Crystal	Space group	System	measured	Method	Remark	Result
trigonal Mo4NbTa	No. 156	-	-	r²SCAN+SOC	-	average volume per atom 16 Å^3/atom
Mg4ZnO5	Immm	at 4 GPa	-	r2SCAN meta-GGA	-	directionally averaged lattice thermal conductivity κL at 300 K 25.17 W m-1 K-1; isotopically pure lattice thermal conductivity κ_pure at 300 K, averaged over x, y and z 26.41 W m-1 K-1
tetragonal AlO2SY	No. 99	-	-	SevenNet-l3i5+D3(BJ) (machine-learned potential)	-	average volume per atom 14 Å^3/atom
BiCuHfS4	Imma	-	-	r2SCAN meta-GGA	-	ΔHf -1.0 eV per atom
orthorhombic NiPtRu2	No. 65	-	-	DFT-LDA	-	near-Fermi-level density of states (DOS, window half-width ≈ 0.2 eV) 1.448 states/eV per atom; ⟨vF⟩ 3.644 10⁵ m/s
Mg4Nb2Pd3Au3	I4/mmm	-	-	PET-OMat-S (machine-learned potential)	-	θD from elastic constants 278.2 K
rutile ruthenium dioxide	-	+1.5% biaxial strain in the (110) plane	-	DFT (PBEsol)	-	near-Fermi-level density of states (DOS, window half-width ≈ 0.2 eV) 0.599 states/eV per atom; energy difference ΔE with respect to the unstrained lattice 9.772 meV/atom; mean in-plane stress σ∥ (positive = tensile) 9.779 GPa
trigonal HfS3Se5Sn3	No. 156	-	-	r²SCAN+D3(BJ)	-	ΔHf -0.8 eV per atom
Sn2InN	R-3m	-	-	r2SCAN meta-GGA	-	ρ_calc 7.301 g/cm^3; mean distance to the closest neighbouring atom 2.625 angstrom; lattice parameter a 3.279 angstrom; c-axis lattice parameter 26.84 angstrom; mean distance between the tin site and the 3 closest atoms 2.407 angstrom
tetragonal Nb3Pd2	No. 139	-3% biaxial strain in the (001) plane	-	DFT (PBEsol)	without LO-TO splitting	maximum zone-center phonon frequency (no LO-TO splitting) 236 cm^-1
tetragonal Cl4Cs2Yb	No. 139	at 4.5 GPa	-	HSE06 hybrid DFT	-	c-axis lattice parameter 16.44 angstrom; ρ_calc 4.381 g/cm^3; volumetric change -15.35 %
2H-silver aluminate	-	+2.25% uniaxial strain along [1-100]	unstrained AgAlO2 (P63/mmc): volume 11.09 Å³/atom (diffraction)	r2SCAN meta-GGA	-	average volume per atom 11 Å^3/atom
Y3ScS6	Cm	-	-	r²SCAN+D3(BJ)	-	average distance between Sc and its 6 nearest neighbours 2.653 angstrom; average distance between Y and its 6 nearest neighbours 2.753 angstrom
tetragonal Mo8W	No. 139	-	-	EAM (force field)	without LO-TO splitting	maximum zone-center phonon frequency (no LO-TO splitting) 256 cm^-1
LiAlTe2	P-3m1	-	-	DFT-LDA	-	average volume per atom 23 Å^3/atom
orthorhombic Ac4BrClN2O2	No. 21	-	-	r²SCANh	-	theoretical electronic band gap 1.9 eV
rhombohedral Bi2S4Sr	No. 166	-	-	mBEEF	-	me* 0.35 m_e
tetragonal GaInS4Sr	No. 125	-	-	M06-2X	-	theoretical electronic band gap 6.2 eV
monoclinic BiKLaRbSe4	No. 10	-	-	r²SCAN+D3(BJ)-ATM	-	ΔHf -1.5 eV per atom
rhombohedral AlInS6Zn3	No. 160	-	-	PET-OMAD-S+D3(BJ) (machine-learned potential)	-	elastic tensor component C44 17.66 GPa; Hill-averaged Poisson ratio 0.336
tetragonal Li4S4Zr	No. 121	-	-	optB88-vdW	-	average volume per atom 22 Å^3/atom
trigonal Mo3S2Se4	No. 164	-	-	LAK	-	theoretical electronic band gap 0.0 eV
rhombohedral CaGa4P4S	No. 160	-	-	HSE06 hybrid DFT	-	theoretical Eg^dir 1.757 eV; direction-averaged hole mass mh (harmonic mean) 0.297 m_e
monoclinic Cd2O8Sn3	No. 12	at 4.5 GPa	-	HSE06 hybrid DFT	-	theoretical electronic band gap 3.1 eV
Cs2SrF4	I4/mmm	at 2 GPa	-	r2SCAN meta-GGA	without LO-TO splitting	maximum zone-center phonon frequency (no LO-TO splitting) 414 cm^-1
Pd5SnSe2	I4/mmm	-3% biaxial strain in the (001) plane	-	rVV10	without LO-TO splitting	maximum zone-center phonon frequency (no LO-TO splitting) 224 cm^-1
monoclinic Pb6S3SeTe2	No. 12	-	-	DFT (PBEsol)	doubtful	direction-averaged hole mass mh (harmonic mean) 0.106 m_e
monoclinic Ba2Bi2O2S2Te	No. 12	-	-	TPSS	doubtful: it includes the strain energy of another functional's geometry	ΔHf -1.5 eV per atom
Li2SrSnSe4	I-42m	-	-	r2SCAN meta-GGA	-	ε∞ (isotropic average) 5.395; zero-frequency electronic refractive index (directional average) 2.323; Δn (ne − no) -0.051
monoclinic Cd2Hg2Mg2S5Te	No. 5	+3% uniaxial strain along [010]	-	HSE06 hybrid DFT	-	theoretical Eg^dir 1.544 eV; energy difference ΔE with respect to the unstrained lattice 2.043 meV/atom; uniaxial stress σ (positive in tension) 0.873 GPa
orthorhombic AuC2N3	No. 63	+1.2% biaxial strain in the (001) plane	-	r²SCAN+rVV10	-	theoretical electronic band gap 2.5 eV
SnSi2	I-4m2	+1% biaxial strain in the (001) plane	-	HSE06 hybrid DFT	-	theoretical Eg^dir 0.842 eV